{"compound": "Rb", "space_group": "Fm-3m", "method": "r²SCAN", "average volume per atom [Å³/atom]": 95.3, "experiment": "Rb (Im-3m): volume = 88.37 Å³/atom (77 K, diffraction)"}